We ran PBE+D4 on a Br dopant on a Se site (BrSe) (next to 3 Ga) in ordered In₀.₅Ga₀.₅Se (R3m) ((0001) biaxial strain ε∥ = +2% (ordered-cell indexing), 1 of 14 sublattice sites) (remark: doubtful: it includes the strain energy of another functional's geometry) and found that its energy of substitution is 0.6 eV.
We ran HSE06@PBE on the (10-10) surface of wurtzite AlN (P63mc) (10.8 Å film) and found that its calculated energy band gap is 4.0 eV. In the lab, bulk AlN (2H, P63mc) shows a band gap of 6.2 eV (direct).
We ran MACE-MPA-0 (machine-learned potential) on a GaPN₂O(010) slab (Cm) (slab thickness = 17.6 Å) and found that its E_surf is 1.6 J m-2.
When a NiSi(010) slab (Pmmn) (slab thickness = 6.5 Å) is calculated with DFT-r2SCAN, the vacuum work function is 4.9 eV. Experimentally, NiSi (Pnma) has a work function of 4.82 eV.
We ran DFT-PBE on Si₂N₂O (Cmc2₁) and found that its cell length a is 8.964 Å, its unit-cell edge length b is 5.547 Å and its c-axis lattice parameter is 4.896 Å. As measured, Si2N2O (Cmc21) has a = 8.872, b = 5.492, c = 4.849 Å (diffraction, on the paper's own axes).
When MgPd₃N₃F₃ (Pm) is calculated with DFT-PBE, the calculated energy band gap is 0.0 eV.
When hcp Ni (P63/mmc) is calculated with DFT-PBE (remark: doubtful), the magnetization M is 0.6 μB per atom. In experiments on Ni (fcc, Fm-3m), the saturation moment per atom is 0.6 μB.
We ran SevenNet-l3i5 (machine-learned potential) on Mg6CdHgF16 (C2/m) and found that its bulk modulus B is 80 GPa.
We ran optB88-vdW on a Sb dopant on a Te site (SbTe) (site 3 of 5) in W₂Mo₂Se₃Te₅ (Pm) (20% Sb doping) and found that its mean density of states in a window of roughly ±0.4 eV centred on EF is 0.397 states/eV per atom.
We ran DFT-PBEsol on C substituting for N (next to 2 Mo and 4 W) in WMoN2 (Pmm2) (1 in 16) and found that its energy of substitution is -0.1 eV.
We ran DFT-PBEsol on Cd₂MgSeTe₂ (P3m1) and found that its average electron effective mass is 0.09 m0.
When a neutral vacancy on the Mo sublattice (VMo) in MoAl₅ (P-1) (36-site supercell) is calculated with DFT-r2SCAN, the average outward breathing displacement of the defect's nearest neighbours is -0.007 Å and the maximum change in position of a host atom is 0.066 Å.
We ran WC on a wurtzite SiC(10-10) slab (H-capped slab of thickness 13.3 Å) (remark: doubtful: it includes the strain energy of another functional's geometry) and found that its γ (relative to bulk and molecular H₂) is 0.024 J m-2.
When a Bi dopant on a Ge site (BiGe) (site 1 of 2) in SnGe₂SiO₈ (Cmm2) (substituted fraction x = 1/4) is calculated with DFT (LDA) (remark: doubtful), the M_tot per cell is 0.000 Bohr magnetons and the largest local spin magnetic moment μ_spin is 0.000 Bohr magnetons.
We ran DFT (LDA) on a neutral Mg vacancy (next to 6 Mg and 6 Sn) in Mg2Sn (P-62m) (36-atom cell) and found that its average outward breathing displacement of the defect's nearest neighbours is -0.041 Å and its maximum change in position of a host atom is 0.135 Å.
When Cr₂AlAs (P2₁) is calculated with SevenNet-l3i5 (machine-learned potential), the volume per atom is 14 Å³/atom.